Q: What does PET-OMAD-S (machine-learned potential) give for TaCu3 (Fm-3m)?
A: The cell volume per atom is 12.9 Å3/atom.

Task: estimate the PET-OMAD-S (machine-learned potential) result for TiAu$_4$ (No. 87).
Answer: cell volume per atom 16.5 Å3/atom

Q: What does PBEsol give for PbMg$_5$S$_6$ (No. 156)?
A: The cell volume per atom is 24.1 Å3/atom.

Q: What does SOGGA give for Ir$_2$CoPdSi$_2$ (No. 156) ((0001) plane strained biaxially by -1%)?
A: The cell volume per atom is 12.7 Å3/atom.

Task: estimate the PBEsol+D3 result for In$_4$Pb (No. 164).
Answer: cell volume per atom 25.7 Å3/atom

Q: What does PBEsol give for Ga$_4$Al$_4$P$_5$As$_3$ (No. 25) (at a pressure of 2 GPa)?
A: The cell volume per atom is 20.7 Å3/atom.

Task: estimate the r2SCAN+D3(BJ)-ATM result for C$_5$H$_{10}$N$_{10}$O$_2$ (No. 2).
Answer: cell volume per atom 10.2 Å3/atom
Experiment gives it a volume of 10.41 Å³/atom (100 K, diffraction).

Q: What does rev-vdW-DF2 give for W$_2$MoSe$_6$ (No. 187)?
A: The cell volume per atom is 21.2 Å3/atom.

Task: estimate the PBEsol result for SrCa2Cr3Ni3P6 (F222) (at 6 GPa).
Answer: cell volume per atom 14.3 Å3/atom

Task: estimate the BEEF-vdW result for Ba$_2$LaTaO$_6$ (No. 148) (-0.75% uniaxial deformation along [1$\bar{1}$00]).
Answer: cell volume per atom 16.6 Å3/atom

Task: estimate the MACE-MPA-0 (machine-learned potential) result for Nb8Co4SnSb3 (Cm) (-2.4% biaxial strain in the (100) plane).
Answer: cell volume per atom 17.1 Å3/atom

Q: What does MACE-MPA-0 (machine-learned potential) give for Fe2CoPd3Ni2 (R3m) (at 6 GPa)?
A: The cell volume per atom is 12.8 Å3/atom.